Compound; Space group; System; expt.; Method; Remark; Electron affinity [eV]
Bi1 La1 O2 Te1; I4mm; (100) slab, 6.1 Å thick; -; BEEF-vdW; -; 4.45
Mg2 S3 Te2 Zn3; R3m; (11-20) slab, 8.2 Å thick; -; HSE06; -; 3.06
Bi3 S6 Sb1; Cmc2_1; (100) slab, 10.9 Å thick; -; HSE06; doubtful: the cells may differ in a second way, such as a distortion that only some of them made, so their differences needn't come from the stated change; 3.30
Bi1 I1 Se1; P2_1/m; sheet, N = 2 layers; Bi1 I1 Se1 (Pnma): electron affinity = 4.1 eV (film, UPS ionisation energy minus the measured optical gap); PBEsol+D3(BJ); -; 4.68
Cd1 N2 Si1; Pna2_1; (010) slab, 6.7 Å thick; -; SCAN+rVV10; -; 4.06
Bi2 F12 Mg1; P-1; sheet, N = 2 layers; -; rVV10; -; 8.40
InGa2AlO6; C2/c; (001) surface, 7.8 Å film; -; GGA-PBEsol; -; 5.03
TlAt; Fm-3m; (001) surface, 10.5 Å film; -; r²SCAN+rVV10+SOC; -; 3.42